Calculated properties

Within HSE06, Cd<sub>3</sub>IrO<sub>6</sub> [R-3] is found to have an E<sub>form</sub> of -0.84 eV/atom.

BiNbSe<sub>4</sub> [P3] was studied in r2SCAN+rVV10, where its E<sub>form</sub> equals -0.67 eV/atom.

Within r2SCAN+U, Cs5Ni2Fe3O10 [I-42d] is found to have an E<sub>form</sub> of -1.53 eV/atom.

Within r2SCAN+U, MnScTiO5 [Cmc21] is found to have an E<sub>form</sub> of -3.06 eV/atom.

Within r²SCAN, Co<sub>2</sub>MnSi [Imm2] is found to have an E<sub>form</sub> of -0.29 eV/atom. When Co2MnSi (Fm-3m) is measured, the formation enthalpy is -169.6 kJ/mol (powder, 298 K, high-temperature direct synthesis calorimetry).

Within r2SCAN+U, RbLiFe<sub>2</sub>O<sub>4</sub> [P-62c] is found to have an E<sub>form</sub> of -1.84 eV/atom.

Within r2SCAN+rVV10, FeRuP<sub>3</sub> [C2/m] is found to have an E<sub>form</sub> of -0.40 eV/atom.

Sc<sub>2</sub>TiSi [Pbcm] was studied in r²SCAN, where its E<sub>form</sub> equals -0.53 eV/atom.

Zr(CO3)2 [Pa-3] was studied in r2SCAN+rVV10, where its E<sub>form</sub> equals -2.17 eV/atom.

Cr<sub>2</sub>MoO<sub>6</sub> [Pbcn] was studied in r2SCAN+U, where its E<sub>form</sub> equals -2.12 eV/atom.

Within r2SCAN+rVV10, IrV<sub>2</sub>O<sub>7</sub> [Pnma] is found to have an E<sub>form</sub> of -2.03 eV/atom.

Within r2SCAN+rVV10, Pt<sub>2</sub>Ga<sub>2</sub>Te<sub>5</sub> [P3m1] is found to have an E<sub>form</sub> of -0.43 eV/atom.